ZrSi2O6 [C222] / PBE (remark: doubtful) / hole mass (harmonic mean over directions) 1.971 m_e
ZrHfSn2O6 [P4/mmm] / LAK / theoretical band gap 2.33 eV
willemite-II silicon nitride [I-43d] / PBEsol (remark: without LO-TO splitting) / highest zone-center phonon frequency 921 cm⁻¹ [experimental value: Si3N4 (beta, P63/m): highest zone-centre phonon 1045 cm⁻¹ (ceramic, 300 K, micro-Raman)]
CuInS [Cmme] / LDA / lattice constant a 5.653 Å / lattice constant b 10.02 Å / lattice constant c 5.259 Å / density 4.694 g/cm³ / mean distance to the nearest neighbour 2.305 Å
SnHfSr2O6 [C2/m], +1% (001) biaxial strain / MACE-MPA-0 (machine-learned potential) / volume 13.9 Å³ per atom
SnZn2SiO6 [R3], +1% (11-20) biaxial strain / PET-MAD-S 1.6 (machine-learned potential) / volume 9.9 Å³ per atom
AlAgCaLi [F-43m] / PBE / volume 20.2 Å³ per atom
PbSi3C2Ge2 [P3m1] / rVV10 / volume 17.2 Å³ per atom
L12 Ni3Pt / LDA / volume 11.3 Å³ per atom
Ga2Li2Se3Te [R3m] / optB88-vdW (remark: doubtful: it includes the strain energy of another functional's geometry) / formation energy -0.44 eV per atom
L10 GaTi [P4/mmm], +2.4% (001) biaxial strain / SevenNet-0 (machine-learned potential) / lowest optical phonon at the zone centre (negative if imaginary) 155.1 cm⁻¹
Co3Pt4Fe [P-4m2] / PBEsol / lattice constant a 3.741 Å / lattice constant c 7.444 Å / density 16.15 g/cm³ / mean distance to the nearest neighbour 2.574 Å / shortest distance from Co to its first shell of neighbours 2.542 Å / longest distance from Co to its first shell of neighbours 2.713 Å
Ni3Co3Mn2 [P-4m2] / RPBE / theoretical band gap 0.00 eV
ZrAl [P-6m2] / PBE+SOC (remark: doubtful) / mean Fermi velocity 3.397 10⁵ m/s
ZnHgMg2O4 [P4/mmm], +1.5% (100) biaxial strain / MACE-MPA-0 (machine-learned potential) / energy relative to the unstrained cell 2.006 meV/atom / mean in-plane stress, positive in tension 1.826 GPa
InGaAl2O6 [Cm], +1% biaxial strain in the (001) plane / PBE / volume 11.3 Å³ per atom
MoWO6 [P4mm] / PBE / lattice constant a 5.331 Å / lattice constant c 4.065 Å / density 5.401 g/cm³ / mean distance to the nearest neighbour 1.821 Å
AuIr6Fe [P4/mmm] / MACE-MPA-0 (machine-learned potential) / elastic constant C44 156.4 GPa
GaInAsSb [R3m], -4.5% (0001) biaxial strain / PBE / volume 28.2 Å³ per atom
Al4Ni3 [C2/m] / PBE / density of states within about 0.2 eV of the Fermi level 0.510 states/eV per atom
AlWMo [Imm2], at 16 GPa / PBE+rVV10L / density of states within about 0.2 eV of the Fermi level 0.597 states/eV per atom / mean Fermi velocity 5.118 10⁵ m/s
Ge2SbInS5 [P3m1] / HSE06 / theoretical smallest direct gap 0.167 eV
Ga4TeSeS2 [P3m1], -3% (0001) biaxial strain / PBE0 / theoretical band gap 1.41 eV
SnAlCu3Ag3 [Pm], +1.2% (001) biaxial strain / PBE / density of states within about 0.2 eV of the Fermi level 0.283 states/eV per atom